Calculated properties

Formula, Space group, measured, Theory, Result
ferroelectric LiTaO3, R3c, "smallest direct gap 4.9 eV (298 K), optical gap 4.7 eV (near-stoichiometric ferroelectric LiTaO3, UV-visible-NIR absorption)", HSE, calculated minimum direct energy gap 5.46 eV; calculated SOC-corrected band gap 5.31 eV
Ca₂MnTiO₆ (calcium manganese titanium oxide), P2₁/c, -, r2SCAN+U, calculated minimum direct energy gap 1.51 eV
Ca₂BiF (calcium bismuth fluoride), Cmcm, -, HSE, calculated minimum direct energy gap 0.99 eV; crystal density 5.03 g/cc; ΔE vs. competing phases 17 meV atom⁻¹
CaMgZnAs₂ (calcium magnesium zinc arsenide), P3m1, -, HSE, calculated minimum direct energy gap 1.60 eV; calculated SOC-corrected band gap 1.50 eV
Sc₂V₃O₈ (scandium vanadium oxide), C2, -, HSE, calculated minimum direct energy gap 1.70 eV
CsGdZnO₃ (cesium gadolinium zinc oxide), Cmcm, -, HSE, calculated minimum direct energy gap 4.52 eV; calculated SOC-corrected band gap 4.36 eV
Pb₂YSbO₆, C2/c, -, HSE, calculated minimum direct energy gap 4.03 eV; calculated SOC-corrected band gap 3.76 eV; crystal density 8.28 g/cc; ΔE vs. competing phases 27 meV atom⁻¹
1T-HfSe₂, P3̄m1, "smallest direct gap 2.02 eV (1T, reflectivity)", HSE, calculated minimum direct energy gap 2.26 eV
MgCdSe2, P-4m2, -, HSE, calculated minimum direct energy gap 2.46 eV
CaY₄Ge₃O₁₃, P6₃, -, HSE, calculated minimum direct energy gap 5.35 eV; calculated SOC-corrected band gap 5.35 eV
Zn₄SeS₃, Pmm2, -, HSE, calculated minimum direct energy gap 3.01 eV
Ti₃SnO₈ (titanium tin oxide), P2/m, -, r2SCANh, calculated minimum direct energy gap 3.17 eV; calculated SOC-corrected band gap 3.17 eV; crystal density 5.04 g/cc; ΔE vs. competing phases 27 meV atom⁻¹
LiBa₂Fe₂N₃ (lithium barium iron nitride), C2/c, -, r²SCAN, calculated minimum direct energy gap 0.77 eV
SrTi₅O₁₁ (strontium titanium oxide), Pnma, -, HSE, calculated minimum direct energy gap 4.37 eV; calculated SOC-corrected band gap 4.09 eV
Cu₂CdGeTe₂S₂, C2, -, B3LYP, calculated minimum direct energy gap 1.17 eV; calculated SOC-corrected band gap 1.07 eV; crystal density 5.13 g/cc; ΔE vs. competing phases 32 meV atom⁻¹
Cu₂GeSeS₂, Imm2, -, HSE, calculated minimum direct energy gap 0.69 eV